Simulation summary

- InGaAlP3 (indium gallium aluminum phosphide) [Cmc21]: DFT-PBEsol (remark: without LO-TO splitting) top optical phonon 429 cm⁻¹
- TaHfInC (tantalum hafnium indium carbide) [P-3m1]: MACE-MPA-0 (machine-learned potential) shear modulus (Hill average) 92.39 GPa, Young's modulus (Hill average) 233.0 GPa, elastic constant C11 299.4 GPa, elastic constant C12 101.2 GPa, elastic constant C13 97.28 GPa, elastic constant C33 275.0 GPa
- CsAgH2I4 [I422]: TPSSh volume 35 Å³ per atom
- Y2S3 [P-3m1]: GW (G0W0@r²SCAN) theoretical smallest direct gap 3.357 eV [measured: Y2S3 (monoclinic, P21/m): band gap 2.58 eV]
- α-PbO2-type SnO2: DFT-r2SCAN lowest optical phonon at the zone centre (negative if imaginary) 144.4 cm⁻¹, mean lattice thermal conductivity at 300 K 27.64 W/(m K), mean lattice thermal conductivity at 300 K with a single isotope of each element 28.67 W/(m K) [measured: SnO2 (P42/mnm): thermal conductivity 30.4 W/(m K) (328 K)]
- Co2HfSi2 (cobalt hafnium silicide) [I4/mmm], shear strain of +2.4% between the [100] and [001] directions: DFT-PBEsol density of states within about 0.2 eV of the Fermi level 0.506 states/eV per atom, energy relative to the unstrained cell 2.821 meV/atom, shear stress 2.904 GPa
- Li4SrBi2 [R-3m]: DFT-HSE06 theoretical smallest direct gap 1.381 eV
- zircon-type ScVO4 [I41/amd]: DFT-r2SCAN density 3.748 g/cm³, mean distance to the nearest neighbour 1.778 Å, lattice constant a 6.798 Å, lattice constant c 6.132 Å, mean distance from the Sc site to its 8 nearest neighbours 2.251 Å [measured: density 3600 kg/m³, a = 6.788, c = 6.139 Å (296 K, diffraction)]
- Mg-Y-Al-In compound Mg3Y6Al2In [Immm], shear strain of +3% between the [010] and [001] directions: r²SCAN+SOC density of states within about 0.4 eV of the Fermi level 0.577 states/eV per atom
- CsRbS (cesium rubidium sulfide) [P42/mmc]: MN15-L mean electron mass 0.38 electron masses
- LaRu2SiAs [I4mm], at 4 GPa: HISS+SOC theoretical band gap 0.0 eV
- Mg-Zr-Sn compound MgZr2Sn [P4/mmm]: OFR2 volume 21 Å³ per atom
- Hf-In-Sn compound HfIn2Sn [I-4m2]: DFT-PBEsol bulk modulus 85 GPa
- BaPbGe2O6 [Fm-3m]: SCAN volume 12 Å³ per atom
- LaYFe2Ge2Si4 [Amm2]: DFT-PBEsol bulk modulus 121 GPa
- tiemannite (HgSe), (110) biaxial strain, ε = -2%: Stillinger-Weber (force field) volume 28 Å³ per atom [measured: unstrained HgSe (F-43m): volume 27.98 Å³/atom (diffraction)]
- Mg3V2O8 (magnesium vanadium oxide) [Cmce], (100) biaxial strain, ε = +0.5%: DFT-PBEsol (remark: without LO-TO splitting) top optical phonon 909 cm⁻¹
- L12 TaCo3 [Pm-3m], (001) biaxial strain, ε = +1.5%: DFT-r2SCAN (remark: without LO-TO splitting) top optical phonon 271 cm⁻¹
- ordered Hg0.2Mg0.8S [I-4m2]: DFT-HSE06 mean electron mass 0.29 electron masses
- AgYSSe [R3m]: DFT-PBEsol lowest optical phonon at the zone centre (negative if imaginary) 51.76 cm⁻¹, mean electronic relative permittivity 9.227, long-wavelength refractive index (mean over directions) 3.038
- Cs2Al2As2S [C2/m], at 2 GPa: DFT-PBEsol volume 27 Å³ per atom
- half-Heusler ErPtBi, (001) biaxial strain, ε = +1%: WC (remark: doubtful: the run may have ended in a false, metastable or unconverged electronic or spin state) net moment 0.9 μB per atom
- Sr-Nb-Cu compound SrNb2Cu2 [I4/mmm]: DFT-HSE06 theoretical band gap 0.0 eV
- ordered Mg0.6Zn0.4O [C2/m], (010) biaxial strain, ε = +0.75%: r²SCAN+D3(BJ) energy relative to the unstrained cell 1.249 meV/atom, mean in-plane stress, positive in tension 2.833 GPa
- L12 Ni3Sn [Pm-3m], +0.8% uniaxial strain along [001]: WC density of states within about 0.2 eV of the Fermi level 0.696 states/eV per atom, mean Fermi velocity 1.465 10⁵ m/s
- CsCl-type LiPd, (111) biaxial strain, ε = +2%: TPSS volume 13 Å³ per atom [measured: unstrained LiPd (Pm-3m): volume 13.19 Å³/atom (diffraction)]
- Cs2MgGeCl6 [Fm-3m]: HSE12 volume 28 Å³ per atom
- Li-Ga-Sn compound LiGaSn [Fmmm]: DFT-PBEsol bulk modulus 36 GPa
- RbBrCl2 [P63/mmc]: DFT-PBEsol volume 44 Å³ per atom
- BaPd2Si (barium palladium silicide) [R-3m]: BEEF-vdW density of states within about 0.2 eV of the Fermi level 0.622 states/eV per atom, mean Fermi velocity 5.475 10⁵ m/s
- Ca3CdO4 (calcium cadmium oxide) [Pmmm], (001) biaxial strain, ε = -1%: DFT-r2SCAN energy relative to the unstrained cell 2.135 meV/atom, mean in-plane stress, positive in tension -2.555 GPa
- AgBS2 [I-42d]: DFT-PBEsol elastic Debye temperature 299.6 K